Simulation summary

SnPtS3Se (Pm) by vdW-DF2 -> average volume per atom 24.2 Å³ per atom
Bi4S4I3Cl (Cm) by PET-OMat-S+D3(BJ) (machine-learned potential) -> average volume per atom 31.2 Å³ per atom
SnSe2 (R3m) by LDA (remark: doubtful: it relaxed to a cell whose proportions differ from the given one's by over 8%) -> average volume per atom 23.5 Å³ per atom; vs measured: SnSe2 (P-3m1): volume 25.64 Å³/atom (diffraction)
MgCdO2 (R3m) by PBEsol -> average volume per atom 13.9 Å³ per atom
Cs2KYCl6 (Fm-3m, no. 225) by TPSS -> average volume per atom 37.0 Å³ per atom
La6LuScO2 (Fm-3m, no. 225), +1% biaxial strain in the (001) plane by HISS+SOC -> average volume per atom 28.0 Å³ per atom
LuScCCl2 (P2/m, no. 10) by SevenNet-l3i5+D3(BJ) (machine-learned potential) -> average volume per atom 19.2 Å³ per atom
SrCu5 (F-43m, no. 216) by r2SCAN -> average volume per atom 15.3 Å³ per atom; vs measured: SrCu5 (P6/mmm): volume 16.21 Å³/atom (diffraction)
TaTiSi (I4/mmm, no. 139) by MS0 -> average volume per atom 15.5 Å³ per atom
Li2ScTlS2Se2 (P1, no. 1), -0.75% uniaxial strain along [010] by PBEsol -> average volume per atom 24.4 Å³ per atom
Au2CrO2 (P-3m1, no. 164) by HSE06 -> average volume per atom 13.1 Å³ per atom
wolframite-type InVO4 (P2/c), -0.75% biaxial strain in the (100) plane by r2SCAN -> average volume per atom 10.9 Å³ per atom; vs measured: unstrained InVO4 (Cmcm): volume 13.53 Å³/atom (diffraction)
YbCo2 (Fd-3m), +3% biaxial strain in the (001) plane by SevenNet-0 (machine-learned potential) -> average volume per atom 15.1 Å³ per atom; vs measured: unstrained YbCo2 (Fd-3m): volume 15.04 Å³/atom (diffraction)
Y2Ir2In (Immm, no. 71), +3% biaxial strain in the (100) plane by PBEsol -> average volume per atom 21.5 Å³ per atom
cubic titanium disulphide (Fd-3m, no. 227), -2.25% biaxial strain in the (110) plane by PBEsol -> average volume per atom 18.0 Å³ per atom; vs measured: unstrained TiS2 (C2/m): volume 39.12 Å³/atom (diffraction)
CaPbTe2 (P4/mmm, no. 123) by PET-MAD-S 1.6 (machine-learned potential) -> average volume per atom 33.8 Å³ per atom